Within PBEsol, Ag₂Ga₃ in P3̄m1, No. 164 is found to have a density of 7.713 g/cm³, a mean distance to the nearest neighbour of 2.638 Å, a lattice constant a of 4.378 Å, a lattice constant c of 5.512 Å and a mean distance from the Ag site to its 11 nearest neighbours of 2.828 Å. ordered Zn₀.₂₅Hg₀.₇₅S in P4̄3m, No. 215 was studied in PBEsol, where its density equals 6.943 g/cm³, its mean distance to the nearest neighbour equals 2.416 Å, its lattice constant a equals 5.751 Å, its mean distance from Zn to its 4 nearest neighbours equals 2.339 Å and its mean distance from Hg to its 4 nearest neighbours equals 2.545 Å. ThCr2Si2-type ScCo₂Si₂ was studied in PBEsol, where its density equals 5.486 g/cm³, its mean distance to the nearest neighbour equals 2.352 Å, its lattice constant a equals 3.731 Å, its lattice constant c equals 9.525 Å and its mean distance from the Sc site to its 16 nearest neighbours equals 2.958 Å. AlB2-type YB2 in P6/mmm was studied in PBEsol, where its density equals 5.173 g/cm³, its mean distance to the nearest neighbour equals 2.156 Å, its lattice constant a equals 3.275 Å, its lattice constant c equals 3.819 Å and its mean distance from the B site to its 3 nearest neighbours equals 1.891 Å. When it is measured, the density is 5.05 g/cm³ (AlB2 type, calculated from lattice parameters) and a = 3.304, c = 3.846 Å (AlB2 type). Within PBEsol, hcp silver in P6₃/mmc, No. 194 (initial structure: hcp) is found to have a density of 10.72 g/cm³, a mean distance to the nearest neighbour of 2.869 Å, a lattice constant a of 2.869 Å, a lattice constant c of 4.687 Å and a shortest distance from Ag to another atom of 2.869 Å. As measured, Ag (P63/mmc) has a = 2.93, c = 4.79 Å (diffraction). As measured, Ag (phase not stated) has a density of 10.5 g/cm³ (293 K, cubic). half-Heusler MgAuSn in F-43m was studied in PBEsol, where its density equals 8.550 g/cm³, its mean distance to the nearest neighbour equals 2.778 Å, its lattice constant a equals 6.416 Å and its mean distance from the Au site to its 8 nearest neighbours equals 2.778 Å. In the lab, it shows a = 6.41 Å (filled zinc blende type). ScAuSn in P6₃/mmc, No. 194 was studied in r2SCAN, where its density equals 9.616 g/cm³, its mean distance to the nearest neighbour equals 2.851 Å, its lattice constant a equals 4.671 Å, its lattice constant c equals 6.593 Å and its mean distance from the Sc site to its 14 nearest neighbours equals 3.180 Å. Within PBEsol, C15 TaV2 in Fd-3m (+2% biaxial strain in the (001) plane) is found to have a density of 10.56 g/cm³, a mean distance to the nearest neighbour of 2.617 Å, a shortest distance from V to its first shell of neighbours of 2.488 Å, a longest distance from V to its first shell of neighbours of 2.543 Å and a strain normal to the (001) plane of -2.470 %. NiCuSn2 in P-3m1 was studied in PBEsol, where its density equals 8.564 g/cm³, its mean distance to the nearest neighbour equals 2.557 Å, its lattice constant a equals 3.996 Å, its lattice constant c equals 5.042 Å and its mean distance from the Ni site to its 8 nearest neighbours equals 2.575 Å. Within PBEsol, bcc hafnium is found to have a density of 13.96 g/cm³, a mean distance to the nearest neighbour of 3.022 Å, a lattice constant a of 3.489 Å and a shortest distance from Hf to another atom of 3.022 Å. In the lab, it shows a density of 12.61 g/cm³ (bcc, 2273 K) and a = 3.61 Å (β, bcc). KO₃Cl phase II in R3m, No. 160 was studied in r2SCAN, where its density equals 2.558 g/cm³, its mean distance to the nearest neighbour equals 1.769 Å, its lattice constant a equals 5.748 Å and its mean distance from the K site to its 9 nearest neighbours equals 2.931 Å. Measurements on KO3Cl (P21/m) find a density of 2320 kg/m³ (298 K). Within PBEsol, TiTaNb2 in P4mm is found to have a density of 9.980 g/cm³, a mean distance to the nearest neighbour of 2.811 Å, a lattice constant a of 3.257 Å, a lattice constant c of 6.503 Å and a mean distance from the Nb site to its first shell of neighbours of 2.932 Å.